Calculated properties

Formula, Symmetry, Theory, Remark, Result, measured
AsGa4P2Sb, "P3m1, no. 156", HSE, -, formation energy from the elements -0.4 eV/atom, -
strontium hafnate, "R-3c, no. 167", HSE, -, theoretical smallest valence-to-conduction band gap at the same k-point 5.825 eV, "SrHfO3 (Pnma): band gap 6.1 eV (film, spectroscopic ellipsometry)"
MoPtTi4, "P4/mmm, no. 123", r²SCAN, -, a 3.184 Å; cell parameter along the c axis 9.469 Å; ρ_calc 8.347 g/cc; mean nearest-neighbour (NN) spacing 2.712 Å; average bond length from Pt to its 8 closest atoms 2.726 Å, -
GaHf3In2Ir3Mg3, "Imm2, no. 44", vdW-DF3-opt1, doubtful: it includes the strain energy of another functional's geometry, enthalpy of mixing ΔH_mix from the F-43m end members MgHfIrIn and MgHfIrGa 1.519 meV atom⁻¹, -